compound; space group; system; theory; volume [Å³ per atom]; lab value
TaNbC2; P-6; +1.5% biaxial strain in the (0001) plane; SevenNet-0 (machine-learned potential); 12; -
CuIn2LiTe4; I-4; (001)-plane biaxial strain: +1%; PBEsol; 31; -
3R-S2W; -; -; PBEsol+D3(BJ); 16; volume 17.74 Å³/atom (diffraction)
In; Im-3m; -; rev-vdW-DF2; 28; In (I4/mmm): volume 25.49 Å³/atom (diffraction)
Ge2HfSi2Ti; F222; -; PBE; 16; -
CsLiO4Te; I-4; -; PBE; 21; -
Br5LiNa4; I4/mmm; [001] axis strained uniaxially by -0.5%; r²SCAN; 25; -
GeTeZr; P4/nmm; [001] axis strained uniaxially by +1.2%; PET-OMat-S+D3(BJ) (machine-learned potential); 21; unstrained GeTeZr (P4/nmm): volume 21.42 Å³/atom (diffraction)
Ga2NP; P-4m2; -; RPBE; 17; -
ThZn2; P6/mmm; -; PBEsol; 21; volume 21.23 Å³/atom (diffraction)
NbS8W3; Pmm2; [001] axis strained uniaxially by +2.4%; GFN1-xTB (tight binding); 17; -
Fe2Ni; Fmmm; -; SevenNet-l3i5 (machine-learned potential); 12; -
GeSi3; P-4m2; -; PET-MAD-S 1.6 (machine-learned potential); 21; -
CdS; P63/mmc; -; PET-OMAD-S (machine-learned potential); 20; CdS (F-43m): volume 24.81 Å³/atom (diffraction)
BiLaO6RuSc; R3; -; CHGNet 0.3.0 (machine-learned potential); 13; -
Ba2FeNbO6; P4/mmm; +1.5% biaxial strain in the (001) plane; CHGNet 0.3.0 (machine-learned potential); 14; -